DFT results

According to HSE06@PBE, the (100) surface plane of tetragonal hafnium oxide (3.6 Å film) has a calculated energy gap of 5.71 eV. Measurements on bulk HfO2 (monoclinic, P21/c) find a band gap of 5.7 eV. According to DFT-PBE, the (11-20) surface plane of CoPd (R-3m) (4.0 Å film) has a surface energy of 1.75 J/m². At the DFT-PBE level, a neutral B interstitial in TaNbN (P31m) (27-atom cell) shows a density of states N(E) averaged over approximately EF ± 0.4 eV of 0.462 states/eV per atom. At the rev-vdW-DF2 level, NbS₂Cl₂ (C2/m) shows a volume of 21.7 Å3/atom. Measurements on NbS2Cl2 (C2/m) find a volume of 21.90 Å³/atom (diffraction). At the SevenNet-0 (machine-learned potential) level, CdZnNF (P3m1) shows a bulk modulus B0 of 35 GPa. At the DFT (LDA) level, a 2D sheet of boron nitride (Fmm2) (4 layers) shows a CBM depth below vacuum of 2.44 eV. In experiments on BN (cubic, F-43m), the electron affinity is -0.3 eV. According to optB88-vdW, neutral antisite Cu on the Nb sublattice in NbRuCuAl (Pmmm) (32-atom cell) has a density of states N(E) averaged over approximately EF ± 0.4 eV of 0.518 states/eV per atom. According to DFT (LDA), the (100) surface plane of ordered Hf₀.₅Ti₀.₅O₂ (I-4m2) (5.8 Å film) has a calculated Eg (direct) of 2.816 eV. According to DFT-r2SCAN, the (100) surface of InGaTe5 (I-4) (15.9 Å film) has a surface energy of 0.19 J/m². At the RPBE level, α-quartz silica (P3₂21) shows a calculated energy gap of 6.07 eV. Experiment gives it an optical gap of 8.5 eV (the onset of absorption, not the exciton's peak, at 80 K, by optical absorption, on a single crystal). At the DFT-PBE level, the (110) surface plane of ordered Sc₀.₈In₀.₂N (I4/mmm) (4.5 Å film) shows an ionisation energy of 3.72 eV. According to DFT-PBE, TiFeB₂ (Pmn2₁) (remark: not the ground state) has a lattice constant a of 3.017 Å, a b-axis length of 5.583 Å and a c-axis lattice parameter of 4.384 Å. At the DFT-PBE level, C at the B position (site 3 of 3) in V₂B₃ (Cmcm) (8.33% C) shows a density of states N(E) averaged over approximately EF ± 0.4 eV of 0.439 states/eV per atom. According to DFT-PBE, Ca₂WSeO₈ (I-4) has a speed of sound (shear waves, polycrystal) of 2.623 km/s and an elastic Debye temperature θD of 368.7 K. According to DFT-PBE, the (11-20) surface of BeGeAs2 (R3m) (5.8 Å film) (remark: doubtful) has a density of states N(E) averaged over approximately EF ± 0.2 eV of 0.262 states/eV per atom. At the DFT-PBEsol level, MgCu2-type ScNi₂ shows a density of states N(E) averaged over approximately EF ± 0.4 eV of 0.803 states/eV per atom.